DFT results

HfSiO4 in P2_1/c, No. 14 was studied in PBEsol, where its lattice constant a equals 5.323 Å, its lattice constant b equals 4.569 Å, its lattice constant c equals 5.298 Å, its density equals 7.451 g/cm³, its mean distance to the nearest neighbour equals 1.833 Å and its β of the conventional cell equals 110.6 °. As measured, HfSiO4 (zircon type (hafnon), I41/amd) has a density of 6.95 g/cm³ (synthetic).
Within PBEsol, Mo replacing Nb in ordered LiTa0.5Nb0.5O3 in R3, No. 146 (site fraction 1/4) is found to have a calculated widest gap near the Fermi level of 2.522 eV and a calculated gap between filled and empty levels of 0.000 eV.
Within r2SCAN, IrMn3 in P6_3/mmc, No. 194 is found to have a volume of 11.4 Å³/atom.
Within PBEsol, orthorhombic IrSi is found to have a lattice constant a of 5.531 Å, a lattice constant b of 3.232 Å, a lattice constant c of 6.260 Å, a density of 13.07 g/cm³, a mean distance to the nearest neighbour of 2.409 Å and a mean distance from Ir to its 6 nearest neighbours of 2.462 Å. As measured, it has a = 5.546 Å (powder, on the paper's own axes) and a density of 13.1 g/cm³.
ζ-Nb4C3 was studied in rev-vdW-DF2, where its density of states within about 0.4 eV of the Fermi level equals 0.351 states/eV per atom.
Cl replacing O (site 2 of 2) in ordered In1.5Ga0.5O3 in R3, No. 146 (site fraction 1/24) was studied in r2SCAN (remark: doubtful: it includes the strain energy of another functional's geometry), where its substitution energy equals 3.91 eV.
Neutral interstitial S in sulvanite-type TaCu3S4 (32 atoms per supercell, pure elements as reference) was studied in PET-OMat-S (machine-learned potential), where its defect formation energy equals 1.38 eV.
ordered ZrSn0.5Ge0.5O4 in I-42m, No. 121 was studied in MACE-MPA-0+D3(BJ) (machine-learned potential), where its volume equals 11.1 Å³/atom.
Within HSE06, a two-dimensional structure of SnHfSeS3 (remark: doubtful: it includes the strain energy of another functional's geometry) is found to have an energy of mixing from Sn2SeS3 and Hf2SeS3 as such sheets of 62.51 meV/atom.
Within PBE0@PBE, a two-dimensional structure of ordered In0.5Ga0.5Se in P-3m1, No. 164 (1-layer) (remark: doubtful) is found to have an electron affinity of 3.63 eV.
Within PBEsol, a neutral P interstitial in InGa3Al2P6 in P1 (24-atom cell, from the pure elements) (remark: doubtful: it includes the strain energy of another functional's geometry) is found to have a defect formation energy of 2.86 eV.
Within r2SCAN, Al replacing Ge (next to 1 Ge and 3 Si) in ordered Ge0.75Si0.25 in P6_3mc, No. 186 (-1.6% equibiaxial strain parallel to (0001), Al doping level 16.7%) (remark: doubtful) is found to have a net spin moment of the cell of 0.266 μB and a largest spin moment on one atom of 0.054 μB.
Within PW91, a neutral Sc vacancy (7-fold site) in Sc2CSe in R3m, No. 160 (supercell of 28 atoms) is found to have a calculated widest gap near the Fermi level of 0.470 eV and a calculated gap between filled and empty levels of 0.049 eV.
Within PBE, the AlCrB3(010) surface in Cm, No. 8 (7.3 Å thick film) (remark: doubtful) is found to have a density of states within about 0.2 eV of the Fermi level of 0.426 states/eV per atom.
The (100) surface of Zn3SSe2 in Cmc21 (17.6 Å film) was studied in LDA (remark: doubtful: it includes the strain energy of another functional's geometry), where its surface energy equals 0.50 J/m2.
Within PBE, the AlAgRuTi(110) surface in F-43m, No. 216 (6.6 Å thick film) is found to have a calculated band gap of 0.00 eV.
berndtite (SnS2) in P-3m1, No. 164 was studied in HSE06@PBE, where its calculated band gap equals 2.05 eV. In the lab, it shows a band gap of 2.1 eV (berndtite).
Within PBE, a neutral Nb antisite on the Ta site (site 2 of 2) in NbTa2TiC4 in R3m, No. 160 (supercell of 32 atoms) is found to have a mean outward shift of the defect site's first shell of neighbours of 0.011 Å and a largest shift of a host atom of 0.011 Å.
Within EAM (force field), the Al3NiPtTi(010) surface in Amm2, No. 38 (7.8 Å thick film) is found to have a surface energy of 1.38 J/m2.
The (001) surface of NiAl2 in Immm (8.0 Å film) was studied in r2SCAN, where its density of states within about 0.2 eV of the Fermi level equals 0.512 states/eV per atom.
Cu2PBr in R3m, No. 160 was studied in PET-MAD-S 1.6 (machine-learned potential), where its shear modulus (Hill average) equals 14.70 GPa, its Young's modulus (Hill average) equals 40.76 GPa, its elastic constant C11 equals 67.72 GPa, its elastic constant C12 equals 41.99 GPa, its elastic constant C13 equals 58.91 GPa and its elastic constant C33 equals 124.5 GPa.
MnP-type PtGe in Pnma was studied in PBE (remark: doubtful: it includes the strain energy of another functional's geometry), where its energy of formation equals -0.46 eV/atom. Experimentally, PtGe (Pnma) has a formation enthalpy of -91 kJ/mol (by direct synthesis calorimetry).
Within LDA, a neutral Te vacancy (site 3 of 4) in GeSc4Te7 in P-3m1 (36-atom cell, from the pure elements) (remark: doubtful: it includes the strain energy of another functional's geometry) is found to have a defect formation energy of 3.50 eV.
Within PBEsol, Mo replacing Nb (site 2 of 2) in NbSiC2 in P3m1, No. 156 (site fraction 1/8) (remark: doubtful: it includes the strain energy of another functional's geometry) is found to have a substitution energy of 0.68 eV.
A two-dimensional structure of 3R-MoSSe (2-layer-thick film) was studied in PBE+D3(BJ), where its cleavage energy equals 0.61 J/m2.
Within LDA, As replacing Se (site 6 of 7) in ordered CdS0.125Se0.875 in Pm, No. 6 (14.3% As substitution) is found to have a lattice constant a of 10.16 Å, a lattice constant b of 4.139 Å, a lattice constant c of 10.17 Å, a mean distance from the doped site to its 4 nearest neighbours of 2.586 Å and a change in volume per atom of -0.419 %.
Within r2SCAN, the rutile-type ZrO2(100) surface (12.3 Å thick film) is found to have an ionization energy of 7.90 eV.
Within PBE, Al2NiCoRu2 in P2/m, No. 10 is found to have a volume of 12.7 Å³/atom.
Within r²SCAN+D3(BJ), a sheet of Hf3SSe5 in R3 (2 layers) is found to have a cleavage energy of 0.34 J/m2.
A neutral In antisite on the As site (next to 1 Al and 3 In) in ordered In0.75Al0.25P0.5As0.5 in R3m, No. 160 (supercell of 32 atoms) was studied in PBE, where its mean outward shift of the defect site's first shell of neighbours equals 0.123 Å and its largest shift of a host atom equals 0.274 Å.
the In2O3(010) surface in Pbcn, No. 60 (8.3 Å thick film) was studied in PBEsol, where its ionization energy equals 6.40 eV. In the lab, In2O3 (Ia-3) shows an ionisation energy of 8.15 eV.
the TaBaS3(10-10) surface in P6_3/mmc, No. 194 (5.9 Å thick film) was studied in PBEsol, where its work function equals 2.93 eV.